Computed values

| crystal | space group | system | theory | remark | result | experimental value |
|---|---|---|---|---|---|---|
| CdNiTiTe4 | - | neutral cadmium-on-tellurium antisite (next to 3 Ni and 3 Ti) in a sheet, 28-atom supercell | DFT (LDA) | doubtful | work function φ 4.83 eV | - |
| hexagonal Y4P2S3 | P-6m2, #187 | - | DFT (LDA) | - | V/N 23.3 Å^3/atom | - |
| 1T-HfS2 | P-3m1, #164 | - | PBE+D3(BJ) | - | a-axis lattice constant 3.606 Å; length of lattice vector c 5.769 Å | a = 3.635, c = 5.856 Å |
| IrMoO5 | Amm2 | (110) surface, 6.8 Å film | SCAN | doubtful: it includes the strain energy of another functional's geometry | surface energy 1.15 J/m2 | - |
| orthorhombic BaGe2 | Fddd, #70 | - | PET-OMat-S (machine-learned potential) | - | V/N 28.7 Å^3/atom | BaGe2 (I41/amd): volume = 27.93 Å³/atom (diffraction) |
| Zn4SeS3 | P-43m | neutral Se-on-S antisite, 32-atom cell, from the pure elements | r2SCAN+D4 | - | formation energy 0.43 eV | - |
| SiSn | F-43m | - | GFN1-xTB (tight binding) | - | bulk modulus K 64 GPa | - |
| rhombohedral CsSbF6(11-20) surface | R-3, #148 | 11.3 Å thin film | HSE06@PBE | - | ionisation energy 11.31 eV | - |
| SrLuCuS3 | Cmcm | neutral Lu vacancy, 36-atom cell | DFT-PBEsol | - | average outward movement of the atoms coordinating the defect site 0.074 Å; largest displacement of a host atom 0.206 Å | - |
| WMoS3Se | P3m1 | N substituting for Se, 1 in 4 | PBE+D3(BJ) | - | a-axis lattice constant 3.162 Å; length of lattice vector c 12.24 Å; average distance from the impurity site to the 3 nearest atoms 1.991 Å; relative change in volume per atom -1.501 % | - |
| rocksalt GaN(001) surface | - | 12.8 Å thin film | r2SCAN+D3(BJ) | - | ionisation energy 4.91 eV | GaN (P63mc): ionisation energy = 7.5 eV (p-type; sum of electron affinity and band gap) |
| monoclinic AlGa3O6 | Cm, #8 | - | WC | - | V/N 10.4 Å^3/atom | - |
| orthorhombic ZrTiS4 | Cmmm, #65 | - | DFT-PBEsol | - | formation energy from the elements -1.33 eV per atom | - |
| VS2 | P-3m1 | sheet, 1 layer | PBE+D3(BJ) | - | DOS within ~0.2 eV of EF 0.783 states/eV per atom | - |
| CuBiSCl2 | Cmcm | Sn substituting for Bi, 25% Sn | rSCAN | - | calculated max. energy gap near EF 1.269 eV; calculated electronic gap between occupied and empty levels 0.000 eV | undoped CuBiSCl2 (Cmcm): band gap = 1.44 eV (polycrystal, optical transmission) |
| orthorhombic MgSn2O5(001) surface | Cmcm, #63 | 15.3 Å thin film | PBE+D3(BJ) | - | electron affinity 5.34 eV | - |
| trigonal In3GaN4 | P3m1, #156 | neutral missing nitrogen atom (site 2 of 4), 32-atom supercell | PBE+D3(BJ) | doubtful | net μ_spin per cell 0.190 Bohr magnetons; maximum local spin moment 0.025 Bohr magnetons | - |
| InGaAl3As5 | Imm2 | - | PET-OMAD-S (machine-learned potential) | - | formation energy from the elements -0.35 eV per atom | - |
| monoclinic BiSb3S2Te4 | Cm, #8 | - | SevenNet-l3i5+D3(BJ) (machine-learned potential) | - | bulk modulus K 38 GPa | - |
| Hf4PtCd | - | (100) film, approximately 12 Å in thickness, {001}-oriented in the parent tetragonal frame, tantalum in place of the outermost hafnium | PW91 | - | work function φ 4.01 eV | - |
| orthorhombic Pb2HfZrS6 | Pmc21, #26 | - | DFT (LDA) | - | harmonic average of the effective mass of holes over crystal directions 0.572 m0; mixing energy relative to PbZrS3 and PbHfS3 in the Pnma structure 0.147 meV atom⁻¹ | - |
| monoclinic GaAl3N4 | Cm, #8 | germanium dopant on a gallium site (site 1 of 2), 1/4 substitution | DFT (r2SCAN) | - | a-axis lattice constant 10.13 Å; cell parameter along the b axis 6.275 Å; length of lattice vector c 7.422 Å; average distance from the impurity site to the 4 nearest atoms 1.999 Å; relative change in volume per atom 1.220 % | - |
| tetragonal BaAl4(100) surface | I4/mmm, #139 | 13.6 Å thin film | DFT-PBEsol | - | surface energy 0.88 J/m2 | - |
| tetragonal Cd2TeSe | P-4m2, #115 | - | PBE0@PBE | - | calculated electronic band gap 1.82 eV | - |
| tetragonal ZrSi5N8 | I-4, #82 | bismuth dopant on a silicon site (site 1 of 2), 1/10 substitution | DFT-PBE | - | length of lattice vector c 6.787 Å; average distance from the impurity site to the 4 nearest atoms 2.232 Å; relative change in volume per atom 4.440 % | - |
| fluorite-type LuH2 | Fm-3m | neutral C interstitial, 24-atom cell, Lu-rich | DFT-PBEsol | - | formation energy 1.52 eV | - |
| trigonal BeCdHgSe3(11-20) surface | P3m1, #156 | 4.1 Å thin film | DFT-PBEsol | - | calculated electronic band gap 2.01 eV | - |
| SnF4 | I4/mmm | sheet, 1 layer | r2SCAN+D3(BJ) | - | cleaving energy 0.47 J/m2 | - |
| wurtzite AlP(10-10) surface | - | 6.7 Å thin film | DFT-PBEsol | - | calculated electronic band gap 1.74 eV | bulk AlP (zincblende, F-43m): band gap = 2.43 eV (300 K, indirect) |
| rhombohedral CoAl4(10-11) surface | R-3m, #166 | 4.9 Å thin film | DFT-PBE | - | surface energy 1.12 J/m2 | - |
| monoclinic HPbOCl | C2/m, #12 | sheet, 2 monolayers | rev-vdW-DF2 | - | electron affinity 3.18 eV | - |
| monoclinic NaOH | P21/m | (010) surface, 6.7 Å film | RPBE | - | electron affinity 0.82 eV | - |